DFT (r2SCAN) predicts that Zr2O3Se (P21/m) has an average volume per atom of 15 Å³ per atom.

DFT (r2SCAN) gives SrTl2In2 (#139) an average volume per atom of 31 Å³ per atom.

DFT (r2SCAN) gives BaAu2P4 (#21) an average volume per atom of 25 Å³ per atom. When BaAu2P4 (Fddd) is measured, the volume is 22.54 Å³/atom (293 K, diffraction).

PBE+U predicts that Bi2CoFeO6 (#107) has an average volume per atom of 14 Å³ per atom.

DFT (r2SCAN) predicts that La3Pd4Zn4 (#71) has an average volume per atom of 20 Å³ per atom.

r²SCAN+rVV10 predicts that LiYbAs (P-62m) has an average volume per atom of 20 Å³ per atom.

r²SCAN+rVV10 gives Li6BiH2I (#194) an average volume per atom of 16 Å³ per atom.

DFT (r2SCAN) gives TaCrSi (#62) (spin-paired calculation) an average volume per atom of 14 Å³ per atom.